DFT results

monoclinic In₂TeS₄ (No. 12) by HSE06+D3 → calculated band gap 1.7 eV
MnZrGe, (001) thin film, ca. 14 Å thick, in the ordered crystal's own setting by DFT-HSE06 → calculated band gap 0.0 eV
hexagonal SnRh₃ (No. 194), (101̄0) slab, slab thickness = 14.5 Å by DFT-HSE06 → calculated band gap 0.0 eV
rhombohedral CuNiCo₂ (No. 160), (112̄0) slab, slab thickness = 4.9 Å by DFT-HSE06 → calculated band gap 0.0 eV
rhombohedral Pt₂RbSe₃ (No. 166) by r2SCANh → calculated band gap 1.8 eV
double perovskite BiLuSr₂O₆, (010) slab, slab thickness = 8.9 Å by HSE12s+SOC → calculated band gap 2.6 eV
TiTaMo2 (Cmcm), (010) surface, 8.9 Å film by HSE03 → calculated band gap 0.0 eV
rhombohedral V₃HfC₄ (No. 166), (112̄0) slab, slab thickness = 6.0 Å by BLYP → calculated band gap 0.0 eV
monoclinic BiZn₂Ba₄Sb₃ (No. 8) by DFT-HSE06 → calculated band gap 0.7 eV
orthorhombic ordered BiSbS₁.₅Se₁.₅ (No. 26), two-dimensional structure, layer count 2 by r2SCAN+D3(BJ)+SOC → calculated band gap 1.0 eV
tetragonal SnIn₂S (No. 122), (110) slab, slab thickness = 6.6 Å by MS0 → calculated band gap 0.3 eV
tetragonal Cd₄O₂TeSe (No. 82) by DFT-HSE06 → calculated band gap 0.7 eV
monoclinic ReTl₂Cl₂Br₄ (No. 12), (110) slab, slab thickness = 5.7 Å by DFT-r2SCAN (remark: not the ground state) → calculated band gap 1.5 eV
BaAgSn (P213), (001) surface, 14.5 Å film by DFT-r2SCAN → calculated band gap 0.0 eV
orthorhombic PdRb₂F₃Cl (No. 38), (110) slab, slab thickness = 8.9 Å by vdW-DF3-opt1 → calculated band gap 1.5 eV
rhombohedral ZrSrPI (No. 160), (112̄0) slab, slab thickness = 6.1 Å by DFT-r2SCAN → calculated band gap 0.0 eV
monoclinic ordered Mg₀.₂₅Zn₀.₇₅O (No. 12), (100) slab, slab thickness = 11.0 Å by HSEsol → calculated band gap 3.2 eV; vs measured: Mg0.25Zn0.75O (alloy, P63mc): band gap = 3.83 eV (film, optical absorption)
monoclinic ordered In₀.₅Ga₁.₅Te₅ (No. 8) by HSE06+D3 → calculated band gap 1.2 eV
tetragonal AgBa₅ (No. 123), (110) slab, slab thickness = 5.9 Å by DFT-HSE06 → calculated band gap 0.0 eV
orthorhombic Ga₅CrTi₆ (No. 71) by DFT-HSE06 → calculated band gap 0.0 eV
tetragonal Fe₄DySi₂ (No. 136), (100) slab, slab thickness = 7.0 Å by DFT-PBEsol → calculated band gap 0.0 eV
rhombohedral Sb₃As (No. 166) by DFT-PBEsol → calculated band gap 0.0 eV
orthorhombic Zn₅AlY₄ (No. 38) by DFT-HSE06 → calculated band gap 0.0 eV
orthorhombic Ni₅Mn (No. 65) by HSEsol → calculated band gap 0.0 eV